{"compound": "chalcopyrite SnZnAs2", "method": "PBE", "unit-cell edge length a [Å]": 5.941, "lattice constant c [Å]": 11.932, "experiment": "a = 5.851, c = 11.703 Å (experimental value quoted from earlier work)"}
{"compound": "orthorhombic Nb2C", "space_group": "Pnma, orthorhombic", "method": "revPBE+D3", "unit-cell edge length a [Å]": 10.813, "length of lattice vector b [Å]": 3.054, "lattice constant c [Å]": 4.911}
{"compound": "cubic Cs2TeI6", "space_group": "Fm-3m, cubic", "method": "r2SCAN", "unit-cell edge length a [Å]": 11.903, "experiment": "a = 11.691 Å (single crystal, 293 K, single-crystal X-ray diffraction)"}
{"compound": "BaEr2CuO5", "space_group": "Pnma", "method": "revPBE", "unit-cell edge length a [Å]": 12.230, "length of lattice vector b [Å]": 5.699, "lattice constant c [Å]": 7.251, "experiment": "a = 12.142, b = 5.646, c = 7.107 Å (diffraction, on the paper's own axes)"}
{"compound": "demicheleite-(I) (BiSI)", "method": "revPBE+D3", "unit-cell edge length a [Å]": 8.344, "length of lattice vector b [Å]": 4.158, "lattice constant c [Å]": 9.970, "experiment": "a = 8.513, b = 4.176, c = 10.262 Å (powder X-ray diffraction, on the paper's own axes)"}
{"compound": "monoclinic Ti2La2O7", "space_group": "P21, monoclinic", "method": "BEEF-vdW", "unit-cell edge length a [Å]": 7.806, "length of lattice vector b [Å]": 5.660, "lattice constant c [Å]": 13.278, "β [°]": 98.50, "experiment": "a = 7.81, b = 5.55, c = 13.02 Å (X-ray diffraction, on the paper's own axes)"}
{"compound": "hexagonal Cu2La", "space_group": "P6/mmm, hexagonal", "method": "r²SCAN+D3", "unit-cell edge length a [Å]": 4.279, "lattice constant c [Å]": 3.806, "experiment": "a = 4.346, c = 3.807 Å (AlB2 type, X-ray powder diffraction)"}
{"compound": "β-Mo2Bi2O9", "method": "r²SCAN0", "unit-cell edge length a [Å]": 11.847, "length of lattice vector b [Å]": 10.783, "lattice constant c [Å]": 16.809, "β [°]": 134.66}
{"compound": "β-alumina (Al11NaO17)", "method": "r²SCAN+D3", "unit-cell edge length a [Å]": 5.582, "lattice constant c [Å]": 22.505, "experiment": "a = 5.59, c = 22.5 Å (D5_6)"}
{"compound": "CdCl2-type NiCl2", "space_group": "R-3m", "method": "PBE0", "unit-cell edge length a [Å]": 3.491, "lattice constant c [Å]": 19.877, "experiment": "a = 3.478, c = 17.41 Å"}
{"compound": "demicheleite-(Br) (BiSBr)", "space_group": "Pnma", "method": "OFR2", "unit-cell edge length a [Å]": 8.198, "length of lattice vector b [Å]": 4.033, "lattice constant c [Å]": 9.918, "experiment": "a = 8.155, b = 4.064, c = 9.86 Å (powder X-ray diffraction, on the paper's own axes)"}
{"compound": "LiCrGe2O6", "space_group": "P21/c", "method": "r2SCAN", "unit-cell edge length a [Å]": 9.529, "length of lattice vector b [Å]": 8.730, "lattice constant c [Å]": 5.344, "β [°]": 103.01, "experiment": "a = 9.792, b = 8.715, c = 5.335 Å (monoclinic pyroxene, low-temperature, 2 K, neutron powder diffraction, on the paper's own axes)"}
{"compound": "Ba3ThSe7", "space_group": "Imm2", "method": "PBE0", "unit-cell edge length a [Å]": 5.841, "length of lattice vector b [Å]": 12.538, "lattice constant c [Å]": 9.599}
{"compound": "B1 LaSe", "method": "PBEsol", "unit-cell edge length a [Å]": 6.019, "experiment": "a = 6.066 Å (NaCl type)"}
{"compound": "orthorhombic TaCaO2N", "space_group": "Pmc21, orthorhombic", "method": "r2SCAN", "unit-cell edge length a [Å]": 7.787, "length of lattice vector b [Å]": 5.560, "lattice constant c [Å]": 5.669}
{"compound": "Rb2Zn3(SeO3)4", "space_group": "P21/c", "method": "BLYP", "unit-cell edge length a [Å]": 14.563, "length of lattice vector b [Å]": 7.471, "lattice constant c [Å]": 15.506, "β [°]": 94.94}